First-principles data

CdInICl$_2$ [P2$_1$/m] by r2SCAN+rVV10 → theoretical least direct gap with spin-orbit coupling 2.59 eV
rhombohedral silver bismuth selenide by r2SCAN meta-GGA → theoretical least direct gap with spin-orbit coupling 0.83 eV
3R-molybdenum ditelluride by r2SCAN+rVV10 → theoretical least direct gap with spin-orbit coupling 1.01 eV [measured: MoTe2 (P63/mmc): smallest direct gap 1.06 eV (roughly, as the A exciton's energy, at an unstated temperature, by spectroscopic ellipsometry, on exfoliated multilayer flakes)]
ZrTeS4 [C2/m] by r2SCAN+rVV10 → theoretical least direct gap with spin-orbit coupling 0.97 eV